Crystal	Space group	Case	Functional	Remark	Result	measured
titanium niobium nitride TiNbN₂	#141	-	MACE-MPA-0 (machine-learned potential)	-	volume 10 Å³/atom	-
TiSiC₂	#156	uniaxially strained by -2.4% along [11̄00]	PBE	-	energy relative to the unstrained cell 6.038 meV/atom; uniaxial stress, positive in tension -6.717 GPa	-
rutile GeO2	P42/mnm	+1.5% uniaxial strain along [110], other dimensions held	PET-OMat-S (machine-learned potential)	-	energy relative to the unstrained cell 2.692 meV/atom; uniaxial stress, positive in tension 5.709 GPa	-
C11b Cr2Al	I4/mmm	+2% uniaxial strain along [110]	PBE	-	lowest optical phonon at the zone centre (negative if imaginary) 206.4 cm⁻¹	-
BiSbSeTe₂	#8	-3% biaxial strain parallel to (001)	PBE+D3(BJ)	-	volume 30 Å³/atom	-
RhPd intermetallic	#166	+0.75% biaxial strain parallel to (0001)	PET-MAD-S 1.6 (machine-learned potential)	-	volume 14 Å³/atom	-
hafnium zirconium tantalum oxide Hf₂ZrTaO₈	#38	uniaxially strained by -1.5% along [010]	PET-OMat-S (machine-learned potential)	-	volume 11 Å³/atom	-
ordered Ge₀.₇₅Si₀.₂₅	#156	uniaxially strained by -1.5% along [0001]	Tersoff (force field)	-	energy relative to the unstrained cell 2.491 meV/atom; uniaxial stress, positive in tension -2.432 GPa	-
sodium hydroxide (NaOH)	#57	-	PBE	doubtful	hole mass (harmonic mean over directions) 1.401 m_e	-
cesium bismuth selenide Cs₃Bi₇Se₁₂	#8	uniaxially strained by +1% along [100]	PBEsol	-	lattice constant a 27.48 Å; lattice constant b 4.185 Å; lattice constant c 13.10 Å; density 6.493 g/cm³; mean distance to the nearest neighbour 2.947 Å; shortest distance from Se to its first shell of neighbours 2.787 Å	Cs3Bi7Se12 (Cm): a = 27.733, b = 4.177, c = 13.286 Å (293 K, X-ray diffraction, on the paper's own axes)
Ti₅CN₄	#166	-	LDA	-	density 5.533 g/cm³; mean distance to the nearest neighbour 2.093 Å; lattice constant a 2.967 Å; lattice constant c 36.30 Å; mean distance from the Ti site to its 6 nearest neighbours 2.097 Å	-
ScTaO4	Cmc21	-	LDA	doubtful: it includes the strain energy of another functional's geometry	formation energy -3.4 eV/atom	-
molybdenum tantalum niobium oxide Mo₂TaNbO₈	#35	-1.5% biaxial strain parallel to (001)	LDA	-	lattice constant a 6.771 Å; lattice constant b 6.784 Å; lattice constant c 5.760 Å; density 7.453 g/cm³; mean distance to the nearest neighbour 1.962 Å; shortest distance from O to its first shell of neighbours 1.909 Å	-
AgAlSeS	#24	-1% biaxial strain parallel to (001)	PBEsol	-	lattice constant a 5.628 Å; lattice constant b 5.785 Å; lattice constant c 10.90 Å; density 4.601 g/cm³; mean distance to the nearest neighbour 2.358 Å; shortest distance from Al to its first shell of neighbours 2.274 Å	-
hafnium tantalum titanium silicide HfTa₂TiSi₄	#160	-	vdW-DF-cx	-	volume 17 Å³/atom	-
ordered MoS₁.₅Se₀.₅	-	2D slab	r²SCAN	doubtful: it includes the strain energy of another functional's geometry	formation energy -0.9 eV/atom	-